Computed values

GeO₈Ti₃ [Cmmm], gap: HSE06, wavelength: 589, thickness: 500; an independent-particle absorption spectrum (r2SCAN+rVV10, shifted to HSE06's gap); theoretical energy of the absorption threshold above the fundamental gap: 0.64 eV; real part of the complex refractive index at 589 nm: 2.43; birefringence value (Δn) at λ = 589 nm: 0.175
Ge₂O₆Ti [P4₂/mnm], gap: own, wavelength: 589, thickness: 500; DFT-r2SCAN; theoretical energy of the absorption threshold above the fundamental gap: 1.28 eV; theoretical Kane parameter Ep for the transition across the lowest direct bandgap: 0.00 eV; real part of the complex refractive index at 589 nm: 2.19; birefringence value (Δn) at λ = 589 nm: 0.153
Cu6Zn3As4S12 [P1]; an independent-particle absorption spectrum (r2SCAN+rVV10, shifted to HSE06's gap); theoretical energy of the absorption threshold above the fundamental gap: 0.05 eV; birefringence value (Δn) at λ = 589 nm: 0.225; real part of the complex refractive index at 589 nm: 3.41
ordered Cd₀.₅Zn₀.₅Te₀.₂₅Se₀.₇₅ [C2]; an independent-particle absorption spectrum (r2SCAN, shifted to HSE06's gap); theoretical energy of the absorption threshold above the fundamental gap: 0.07 eV; birefringence value (Δn) at λ = 589 nm: 0.023; real part of the complex refractive index at 589 nm: 2.82
In5Se5Cl [P21/m]; an independent-particle absorption spectrum (r2SCAN, shifted to r2SCAN+rVV10's gap); theoretical energy of the absorption threshold above the fundamental gap: 0.33 eV
Nd₆NpO₁₂ [R3̄]; an independent-particle absorption spectrum (r2SCAN, shifted to HSE06's gap) (remark: 4f levels left out); theoretical energy of the absorption threshold above the fundamental gap: 0.38 eV
ordered GaTe₀.₅S₀.₅ [P3m1]; an independent-particle absorption spectrum (r2SCAN, shifted to HSE06's gap); theoretical energy of the absorption threshold above the fundamental gap: 1.09 eV; birefringence value (Δn) at λ = 589 nm: 0.114; real part of the complex refractive index at 589 nm: 3.08
Bi2MoO6 [Pca21], gap: HSE06, wavelength: 589, thickness: 500; an independent-particle absorption spectrum (r2SCAN, shifted to HSE06's gap); theoretical energy of the absorption threshold above the fundamental gap: 0.34 eV; real part of the complex refractive index at 589 nm: 2.47; birefringence value (Δn) at λ = 589 nm: 0.111
orthorhombic neodymium gallium oxide, gap: HSE06, wavelength: 589, thickness: 500; an independent-particle absorption spectrum (r2SCAN, shifted to HSE06's gap) (remark: 4f levels left out); theoretical energy of the absorption threshold above the fundamental gap: 0.11 eV; real part of the complex refractive index at 589 nm: 2.07; birefringence value (Δn) at λ = 589 nm: 0.035
BiGeTe₃ [P3̄1m], gap: own, wavelength: 589, thickness: 500; r2SCAN+rVV10; theoretical energy of the absorption threshold above the fundamental gap: 0.46 eV; theoretical Kane parameter Ep for the transition across the lowest direct bandgap: 1.15 eV; real part of the complex refractive index at 589 nm: 5.27; birefringence value (Δn) at λ = 589 nm: 0.509
KSe₂Tl₃ [C2/m]; an independent-particle absorption spectrum (r2SCAN, shifted to HSE06's gap); theoretical energy of the absorption threshold above the fundamental gap: 0.83 eV; birefringence value (Δn) at λ = 589 nm: 0.660; real part of the complex refractive index at 589 nm: 3.53
LiCu5I6 [P3m1]; an independent-particle absorption spectrum (r2SCAN, shifted to HSE06's gap); theoretical energy of the absorption threshold above the fundamental gap: 0.10 eV; birefringence value (Δn) at λ = 589 nm: 0.035; real part of the complex refractive index at 589 nm: 2.32
GePN3 [Cc]; an independent-particle absorption spectrum (r2SCAN, shifted to HSE06's gap); theoretical energy of the absorption threshold above the fundamental gap: 0.01 eV; birefringence value (Δn) at λ = 589 nm: 0.104; real part of the complex refractive index at 589 nm: 2.05
beta-trigermanium tetranitride; an independent-particle absorption spectrum (r2SCAN, shifted to HSE06's gap); theoretical energy of the absorption threshold above the fundamental gap: 0.35 eV; birefringence value (Δn) at λ = 589 nm: 0.027; real part of the complex refractive index at 589 nm: 2.13; vs lab value: Ge3N4 (Fd-3m): refractive index 2.4 (Brillouin scattering combined with laser ultrasonics)
NdS₂ (neodymium disulfide) [P2₁/c]; an independent-particle absorption spectrum (r2SCAN, shifted to HSE06's gap) (remark: 4f levels left out); theoretical energy of the absorption threshold above the fundamental gap: 1.51 eV; birefringence value (Δn) at λ = 589 nm: 0.571; real part of the complex refractive index at 589 nm: 3.11
Mg₃MoO₆ [R3]; an independent-particle absorption spectrum (r2SCAN, shifted to HSE06's gap); theoretical energy of the absorption threshold above the fundamental gap: 0.17 eV